* NaCl-type HfC: DFT-PBEsol a-axis length 4.607 Å, density 12.94 g/cm^3, mean nearest-neighbor separation 2.304 Å [experimental value: a = 4.619 Å (NaCl type, 293 K), density 12.3 g/cm³ (rocksalt, 298 K)]
* LiF (lithium fluoride), at 5 GPa: DFT-PBEsol a-axis length 3.925 Å, density 2.850 g/cm^3, mean nearest-neighbor separation 1.962 Å, minimum distance from F to its nearest neighbors 1.962 Å, longest F bond length in the first coordination shell 1.962 Å, volume strain ε_V -5.763 % [experimental value: LiF (Fm-3m) at ambient pressure: a = 4.02 Å (X-ray diffraction); LiF (halite type, Fm-3m) at ambient pressure: density 2.638 g/cm³ (X-ray density)]
* ordered Mg0.5Hg0.5S (P-4m2, #115), +2% biaxial strain in the (001) plane: DFT-PBEsol a-axis length 4.194 Å, length of lattice vector c 5.468 Å, density 4.990 g/cm^3, mean nearest-neighbor separation 2.480 Å, minimum distance from S to its nearest neighbors 2.456 Å, longest S bond length in the first coordination shell 2.552 Å
* Ga2AlN3 (P3m1), -1% biaxial strain in the (0001) plane: DFT-PBEsol a-axis length 3.120 Å, length of lattice vector c 7.751 Å, density 5.295 g/cm^3, mean nearest-neighbor separation 1.909 Å, minimum distance from Al to its nearest neighbors 1.887 Å, longest Al bond length in the first coordination shell 1.901 Å
* SrSn (Cmcm): DFT-PBEsol a-axis length 5.002 Å, b lattice parameter 12.01 Å, length of lattice vector c 4.487 Å, density 5.087 g/cm^3, mean nearest-neighbor separation 3.179 Å [experimental value: a = 5.033, b = 12, c = 4.493 Å (diffraction, on the paper's own axes), density 5.02 g/cm³ (CrB type, X-ray diffraction)]
* MgZnO2 (R-3m): DFT-PBEsol a-axis length 3.006 Å, length of lattice vector c 14.62 Å, density 5.300 g/cm^3, mean nearest-neighbor separation 2.111 Å
* Ti2InC (P63/mmc), at 2.5 GPa: DFT-PBEsol a-axis length 3.091 Å, length of lattice vector c 13.94 Å, density 6.409 g/cm^3, mean nearest-neighbor separation 2.318 Å, minimum distance from In to its nearest neighbors 2.975 Å, longest In bond length in the first coordination shell 3.091 Å [experimental value: Ti2InC (P63/mmc) at ambient pressure: a = 3.134, c = 14.077 Å (polycrystal, X-ray diffraction), density 6.2 g/cm³ (theoretical density from lattice parameters)]
* antifluorite Li2Se (Fm-3m, #225), at 6 GPa: DFT-PBEsol a-axis length 5.723 Å, density 3.290 g/cm^3, mean nearest-neighbor separation 2.478 Å, minimum distance from Li to its nearest neighbors 2.478 Å, longest Li bond length in the first coordination shell 2.478 Å, volume strain ε_V -12.24 % [experimental value: Li2Se (Fm-3m) at ambient pressure: density 2.91 g/cm³; Li2Se (fluorite, Fm-3m) at ambient pressure: a = 6 Å (X-ray diffraction)]
* ordered Cd0.5Zn0.5S (P-4m2, #115): DFT-PBEsol a-axis length 3.933 Å, length of lattice vector c 5.656 Å, density 4.592 g/cm^3, mean nearest-neighbor separation 2.382 Å, minimum distance from S to its nearest neighbors 2.340 Å, longest S bond length in the first coordination shell 2.510 Å
* NaCl-type CaTe: DFT-PBEsol a-axis length 6.299 Å, density 4.456 g/cm^3, mean nearest-neighbor separation 3.150 Å, mean separation ⟨d⟩ between tellurium and its 6 closest neighbors 3.150 Å [experimental value: a = 6.345 Å (rocksalt), density 4.33 g/cm³ (B1)]
* Ca-Mg-Bi compound CaMg2Bi2 (P-3m1, #164): DFT-PBEsol a-axis length 4.733 Å, length of lattice vector c 7.600 Å, density 5.707 g/cm^3, mean nearest-neighbor separation 2.987 Å [experimental value: a = 4.724 Å (trigonal CaAl2Si2-type, 300 K, powder XRD), density 5.8 g/cm³ (Al2CaSi2 type, direct density measurement)]
* ordered Cd0.5Zn0.5O (P-4m2, #115): DFT-PBEsol a-axis length 3.366 Å, length of lattice vector c 4.906 Å, density 6.268 g/cm^3, mean nearest-neighbor separation 2.036 Å
* Rh, at 5 GPa: DFT-PBEsol a-axis length 3.763 Å, density 12.83 g/cm^3, mean nearest-neighbor separation 2.661 Å, minimum distance from Rh to its nearest neighbors 2.661 Å, longest Rh bond length in the first coordination shell 2.661 Å, volume strain ε_V -1.602 % [experimental value: Rh (fcc, Fm-3m) at ambient pressure: a = 3.804 Å, density 12.4 g/cm³ (293 K)]
* ZrSiC2 (R3m, #160), at 10 GPa: DFT (r2SCAN) a-axis length 3.241 Å, length of lattice vector c 16.68 Å, density 4.707 g/cm^3, mean nearest-neighbor separation 1.941 Å, minimum distance from Si to its nearest neighbors 1.862 Å, longest Si bond length in the first coordination shell 1.950 Å
* ordered WGe0.5Si1.5 (P4mm, #99): DFT-PBEsol a-axis length 3.228 Å, length of lattice vector c 7.913 Å, density 10.56 g/cm^3, mean nearest-neighbor separation 2.596 Å
* Ga (Cmce), at 20 GPa: DFT-PBEsol a-axis length 4.145 Å, length of lattice vector c 4.195 Å, density 7.418 g/cm^3, mean nearest-neighbor separation 2.320 Å, minimum distance from Ga to its nearest neighbors 2.320 Å, longest Ga bond length in the first coordination shell 2.579 Å [experimental value: Ga (Cmce): a = 4.523, b = 7.661, c = 4.524 Å (diffraction, on the paper's own axes); Ga (face-centred orthorhombic, Cmce) at ambient pressure: density 5.91 g/cm³ (293 K)]
* vacancy-ordered double perovskite Cs2SnCl6: DFT (r2SCAN) a-axis length 10.46 Å, density 3.463 g/cm^3, mean nearest-neighbor separation 2.732 Å [experimental value: a = 10.381 Å (cubic)]
* NaAlSi (P4/nmm), -1% biaxial strain in the (001) plane: DFT-PBEsol a-axis length 4.065 Å, length of lattice vector c 7.343 Å, density 2.136 g/cm^3, mean nearest-neighbor separation 2.730 Å, minimum distance from Na to its nearest neighbors 3.087 Å, longest Na bond length in the first coordination shell 3.505 Å [experimental value: unstrained NaAlSi (tetragonal anti-PbFCl type, P4/nmm): a = 4.125, c = 7.368 Å (single crystal, single-crystal X-ray diffraction)]
* fluorite-type SrCl2, at 0.5 GPa: DFT-PBEsol a-axis length 6.885 Å, density 3.226 g/cm^3, mean nearest-neighbor separation 2.981 Å, minimum distance from Sr to its nearest neighbors 2.981 Å, longest Sr bond length in the first coordination shell 2.981 Å, volume strain ε_V -1.258 % [experimental value: SrCl2 (C1 (fluorite or antifluorite type), Fm-3m) at ambient pressure: a = 6.98 Å; SrCl2 (Fm-3m) at ambient pressure: density 3.05 g/cm³ (given as specific gravity)]
* B2NP (P3m1, #156), -1.5% biaxial strain in the (0001) plane: DFT-PBEsol a-axis length 2.833 Å, length of lattice vector c 4.869 Å, density 3.268 g/cm^3, mean nearest-neighbor separation 1.677 Å, minimum distance from P to its nearest neighbors 1.831 Å, longest P bond length in the first coordination shell 1.975 Å
* half-Heusler LiZnP, at 8 GPa: DFT-PBEsol a-axis length 5.501 Å, density 4.122 g/cm^3, mean nearest-neighbor separation 2.382 Å, minimum distance from Zn to its nearest neighbors 2.382 Å, longest Zn bond length in the first coordination shell 2.382 Å, volume strain ε_V -8.855 % [experimental value: LiZnP (filled zincblende, F-43m) at ambient pressure: a = 5.76 Å]
* LaSF (P4/nmm, #129), -1.5% biaxial strain in the (001) plane: DFT-PBEsol a-axis length 3.941 Å, length of lattice vector c 7.008 Å, density 5.795 g/cm^3, mean nearest-neighbor separation 2.670 Å, minimum distance from F to its nearest neighbors 2.547 Å, longest F bond length in the first coordination shell 3.161 Å [experimental value: unstrained LaSF (P4/nmm): a = 4.04, c = 6.97 Å (diffraction); unstrained LaSF (tetragonal PbFCl type, P4/nmm): density 5.54 g/cm³ (X-ray density)]
* anti-CdCl2-type Cs2O: DFT-PBEsol a-axis length 4.125 Å, length of lattice vector c 20.64 Å, density 4.616 g/cm^3, mean nearest-neighbor separation 2.821 Å, minimum distance from Cs to its nearest neighbors 2.821 Å, longest Cs bond length in the first coordination shell 2.821 Å [experimental value: a = 4.28 Å (C19 (CdCl2 type)), density 4.68 g/cm³]
* SrNi2Ge2 (strontium nickel germanide) (I4/mmm, #139): DFT-PBEsol a-axis length 4.132 Å, length of lattice vector c 10.16 Å, density 6.705 g/cm^3, mean nearest-neighbor separation 2.530 Å [experimental value: a = 4.178, c = 10.252 Å (ThCr2Si2 type, polycrystal, powder X-ray diffraction)]